DFT results

| Crystal | Space group | Case | experiment | Method | Result |
|---|---|---|---|---|---|
| aluminum chloride (AlCl3) | C2/m, No. 12 | -1.5% biaxial strain in the (001) plane | - | PBE+D3 | computed Eg 5.09 eV |
| Au3Zn3As2 | Pmm2 | - | - | PBEsol | V/N 17.8 A^3/atom |
| β-Co | - | - | C12 160 GPa (298 K), C44 92 GPa (298 K), Poisson's ratio 0.337 (β (fcc), 298 K); Co (P63/mmc): transverse speed of sound 3.1 km/s (293 K); Co (cubic close-packed (fcc), nanocrystalline, Fm-3m): ordered moment 1.8 μB (film, 21.6 nm, for Co, 300 K, SQUID magnetometry); Co (hcp, P63/mmc): longitudinal speed of sound 5798 m/s (polycrystal) | PBEsol | elastic stiffness constant C12 200.9 GPa; elastic stiffness constant C44 169.3 GPa; highest spin moment of any atom 1.678 μB; VRH Poisson's ratio 0.293; longitudinal sound speed in the polycrystalline material 6.602 km/s; polycrystalline transverse sound velocity 3.572 km/s |
| orthorhombic BaTiO3 | - | +2.4% biaxial strain in the (001) plane | unstrained BaTiO3 (perovskite, P4mm): band gap 3.3 eV (approximate) | PBE0 | computed Eg 4.36 eV |